DFT results

At the r²SCAN level, ZrYO2N (C2/m) shows a formation energy of -3.0 eV/atom.
At the r²SCAN level, the (001) surface of Ruddlesden-Popper Ba2ZrO4 (I4/mmm) shows a surface energy of 0.6 J/m2.
According to r²SCAN+D4, Ag2HgGeTe4 (I-4) has a formation energy of -0.1 eV/atom.
According to r²SCAN, Ba3B19O7 (C2) has a bulk modulus of 151 GPa.
According to r²SCAN, CaCuO2 (calcium copper oxide) (P4/mmm) has a largest atomic moment of 0.47 μB, a magnetisation of 0.00 T and a lead of parallel spins over the best other order of -42 meV per magnetic atom. In experiments on CaCuO2 (P4/mmm), the ordered moment is 0.51 μB (for Cu).
At the r²SCAN+rVV10 level, the (60-1) surface of InSn3Sb (C2/m) shows a work function of 4.4 eV.
According to r²SCAN+U, Mg2MnVO4 (magnesium manganese vanadium oxide) (P2/m) has a bulk modulus of 169 GPa.
According to HSE06, RhSc3Mn2Na4S10 (P3m1) has a calculated least direct gap of 2.54 eV.
At the r²SCAN level, Ti15Mn8Co8Ga intermetallic (F-43m) shows a net magnetic moment of 0.0 μB/atom.
At the r²SCAN level, Li4Be3O5 (lithium beryllium oxide) (C2) shows a formation energy of -2.4 eV/atom.
According to r²SCAN+U, orthorhombic CoYO3 has a volume of 10 Å³/atom.
At the r²SCAN+rVV10 level, Zn3ZrS5 (zinc zirconium sulfide) (Pnma) shows a net magnetic moment of 0.0 μB/atom.
At the PBEsol level, Fe4Mo4GeSi3 (Pmn21) shows a formation energy of -0.4 eV/atom.
At the r²SCAN+U level, Ba8V7O22 (barium vanadium oxide) (C2/m) shows a calculated least direct gap of 0.57 eV.
According to r²SCAN, isokite (CaMgPO4F) has a bulk modulus of 103 GPa.
According to HSE06, OsSb2O6 (P-1) has a calculated band gap of 1.5 eV.
At the r²SCAN level, Ba2MoTcO6 (Fm-3m) shows a net magnetic moment of 0.1 μB/atom.
At the r²SCAN+rVV10 level, Ag2Bi2O3 (silver bismuth oxide) (I4/mmm) shows a density of 8.94 g/cm³, an energy above competing phases of 558 meV/atom, a cohesive energy of 3.26 eV/atom and a states at Fermi level of 0.38 per eV per atom.
According to r²SCAN+DMFT at 600 K with a fixed double counting, Fe5B3 (iron boride) (I4/mcm) (double counting: fixed, bands: r2scan, kelvin: 600) has a magnetic ions' share of the states at the poorer edge of the gap by DMFT, taken as 0 if there is no gap or a wide band sets it of 0.00 %.
According to BEEF-vdW, Ti2W3Ni intermetallic (P4/mmm) has a net magnetic moment of 0.0 μB/atom.
At the r²SCAN+U level, brownmillerite Co2Sr2O5 (Pnma) shows a largest altermagnetic splitting of 0.18 eV, a mean altermagnetic splitting of 0.020 eV and a lead of the best altermagnetic order over the best other of 14.7 meV per magnetic atom.
According to r²SCAN, LiRuGe (lithium ruthenium germanide) (Cmcm) has a bulk modulus of 134 GPa.
According to r²SCAN, Ta2Ru3 (Pnma) has a formation energy of -0.4 eV/atom.
According to HSE06 with spin-orbit coupling, SrSb2 (P21/m) has an excess of the least direct gap over the band gap by HSE06 with spin-orbit coupling of 0.07 eV and a narrowing of HSE06's band gap by spin-orbit coupling of -0.07 eV.
According to r²SCANh, TlCd2AuS4 (thallium cadmium gold sulfide) (I4/m) has a calculated band gap of 1.2 eV.
According to r²SCAN, the (001) surface of WFe2CoP2 (tungsten iron cobalt phosphide) (Pmn21) has a surface energy of 2.2 J/m2.
According to r²SCAN, ScZrFe4 intermetallic (F-43m) has a bulk modulus of 132 GPa.
At the r²SCAN level, tetragonal Mo2B (I4/mcm) shows a calculated band gap of 0.0 eV. Measurements on Mo2B (I4/mcm) find a band gap of 0 eV (a metal, no gap).
According to r²SCAN, Cr3Ni3Pd intermetallic (P63/mmc) has a volume of 13 Å³/atom.
According to r²SCAN+rVV10, BiRhRuO6 (bismuth rhodium ruthenium oxide) (P312) has a largest atomic moment of 1.29 μB, a magnetisation of 0.21 T, a size of the spin polarisation at Fermi level of 98 % and a lead of parallel spins over the best other order of 18 meV per magnetic atom.
According to r²SCAN+DMFT at 600 K with a fixed double counting, Co2Fe8Ba3K2As10 (C2/m) (double counting: fixed, bands: r2scan, kelvin: 600) has a magnetic ions' share of the states at the poorer edge of the gap by DMFT, taken as 0 if there is no gap or a wide band sets it of 0.00 %.
According to r²SCAN, BaRh2Ge2As4 (Pc) has a volume of 22 Å³/atom.